How well do first-principles methods describe mascagnite ((NH4)2SO4)?

Volume: calculated: r²SCAN+rVV10 8.05 Å³/atom | lab: 8.27 Å³/atom (298 K, diffraction)
Formation energy: calculated: r²SCAN+rVV10 -0.914 eV/atom | lab: -1179.3 kJ/mol, or -0.81484 eV/atom (formation enthalpy, 298 K); -282.2 kcal/mol, or -0.8158 eV/atom (formation enthalpy, mascagnite); -1191.9 kJ/mol, or -0.82355 eV/atom (formation enthalpy, 298 K)
Density: calculated: r²SCAN+rVV10 1.82 g/cm³ | lab: 1.769 g/cm³ (mascagnite, listed as specific gravity); 1.795 g/cm³ (mascagnite, calculated from X-ray cell); 1.77 g/cm³ (orthorhombic, 298 K); 1.768 g/cm³ (mascagnite)